compound; space group; case; theory; remark; result; measured
MgGeN2; I-42d; -; HSE; -; computed band gap 4.0 eV; MgGeN2 (Pna21): band gap = 4.28 eV (film, optical transmittance)
orthorhombic Fe1 K1 Li2 O3; Cmcm, No. 63; -; HSE; -; computed least direct gap 4.52 eV; -
orthorhombic Au1 C1 Th3; Cmcm, No. 63; -; PBEsol+DMFT at 600 K with a fixed double counting, paramagnetic; -; "paramagnet's gap by DMFT 0.0 eV; mass enhancement by DMFT 1.00; electronic heat capacity coefficient γ by DMFT, per formula unit 9.4 mJ/(mol K²); largest instantaneous local moment along one axis by DMFT 0.64 μB; paramagnet's largest lasting local moment along one axis by DMFT 0.00 μB"; -
monoclinic As1 In1 S3; Cm, No. 8; -; rev-vdW-DF2; -; magnetic moment 0.0 μB per atom; -
GdVO4; I41/amd; -; HSE; -; computed band gap 4.5 eV; -
Heusler Ni2TiAl; -; (331) slab, non-spin-polarized; r²SCAN; -; work function 3.9 eV; -
hexagonal C1 V3; P6_322, No. 182; (10-12) slab; r²SCAN; -; surface energy 3.1 J/m²; -
tetragonal Ga2 Ge1 Mg1 N4; I-42m, No. 121; -; G0W0 from HSE06; -; "least direct gap by G0W0 from HSE06 4.09 eV; excess of the least direct gap over the band gap by G0W0 from HSE06 0.00 eV"; -
rhombohedral Cd1 S1 Te1 Zn1; R3m, No. 160; -; HSE; -; computed least direct gap 1.54 eV; -
tetragonal B2 Pb1 Se4; I422, No. 97; -; G0W0 from r2SCAN, before the exciton; -; computed band gap by G0W0, before the exciton 2.98 eV; -
tetragonal Ir1 Ni4; I4/m, No. 87; -; r²SCAN; -; "shear modulus 106 GPa; Young's modulus 276 GPa"; -
tetragonal P1 Se4 Th5; I4/mmm, No. 139; -; r²SCAN; -; magnetic moment 0.0 μB per atom; -
orthorhombic Ge1 Mg2 N4 Si1; Pmn2_1, No. 31; -; r2SCAN+rVV10; -; volume 11 Å³ per atom; -
orthorhombic O8 Ti3 V1; C222, No. 21; element: V; PBEsol+U+V (U and V by linear response); -; largest moment of an atom by PBEsol+U+V 0.81 μB; -
orthorhombic Ca1 O3 Zn2; Imm2, No. 44; -; r2SCAN+rVV10; -; bulk modulus 104 GPa; -
triclinic Cu1 O6 V2; P-1, No. 2; -; r2SCAN+U; -; Young's modulus 74 GPa; -
orthorhombic Ba1 Ge1 N2; Cmce, No. 64; -; r²SCAN; -; volume 17 Å³ per atom; -
tetragonal Lu1 O8 P2 Y1; I-4m2, No. 119; -; r²SCAN; -; "density 5.36 g/cm³; cohesive energy 6.44 eV/atom"; -
A15 Mo3Pt; -; -; revTPSS; -; volume 15 Å³ per atom; volume = 15.50 Å³/atom (diffraction)
tetragonal Cd1 Hg2 S4 Zn1; I-42m, No. 121; -; r2SCAN+rVV10; -; computed band gap 0.8 eV; -
hexagonal B2 Ir6 Sn5; P-62m, No. 189; -; the RPA on formation and cohesion (on r2SCAN's orbitals); from white Sn; formation energy by the RPA -0.345 eV per atom; -
tetragonal Al2 As1 Sb1; I-42d, No. 122; -; r2SCAN+rVV10; -; volume 26 Å³ per atom; -
orthorhombic Al3 Ir2 Sr1; Cmcm, No. 63; -; r²SCAN; -; bulk modulus 111 GPa; -
monoclinic N6 Ti1 Zr5; C2/m, No. 12; -; r²SCAN; -; formation energy -1.9 eV per atom; -